First-principles data

With perturbation theory (r²SCAN), we obtain for ordered Cd₀.₅Zn₀.₅O in No. 156 an optical dielectric constant (AMSET input) of 6.0. Calculations on CsNdCuTe₃ in No. 63 with r²SCAN+rVV10 yield a D_calc of 5.60 g/cm³, an energy above the lowest-energy combination of other phases of 68 meV/atom and a N(E_F) of 0.67 per eV per atom. Calculations on Zr2MnNiPt2Sb3 in Imm2 with a learned potential, on a structure that the potential relaxed and DFT didn't yield a MLIP-relaxed volume (no DFT relaxation) of 20.14 Å³/atom, a MLIP formation energy (MLIP-relaxed structure, no DFT relaxation) of -0.741 eV/atom and a MLIP energy above competing phases (MLIP-relaxed structure, no DFT relaxation) of 30 meV/atom. With r2SCAN, we obtain for Na2Zn12Al5 in R-3m a magnetization M of 0.00 μ_B/atom. With HSE06, we obtain for Mg₄₉Ge₁₇Bi₆Sb₄ in No. 216 a formation energy of -0.30 eV/atom. Calculations on bismuth iron oxide in No. 9 with r²SCAN+U, at 0 K, by one route yield a spontaneous electric polarisation (P_s) of 146.8 μC cm⁻². Measurements on BiFeO3 (R3c) find a spontaneous polarisation of 100 μC/cm². Calculations on dilithium peroxide in No. 136 (element: Li) with harmonic phonons in HSE06 (as a correction to r²SCAN's) yield a lowest zone-center optical phonon frequency (HSE06, imaginary shown as negative) of 136 1/cm, a highest Γ-point phonon frequency without LO-TO splitting (HSE06) of 941 1/cm, a HSE06 frequency of the lowest cell-doubling zone-boundary mode (imaginary modes shown as negative) of 97 1/cm, a largest imaginary phonon frequency (HSE06, given as negative, 0 if none) of 0 1/cm, a maximum phonon frequency (HSE06) of 946 1/cm and a ⟨ω_ph⟩ (HSE06) of 419 1/cm. Experiment gives Li2O2 (P63/mmc) a highest zone-centre phonon of 790 cm⁻¹ (powder, Raman). With r²SCAN, from the Fermi surface, we obtain for Mo₂Ru in No. 139 an average plasma frequency ω_p of 6.64 eV.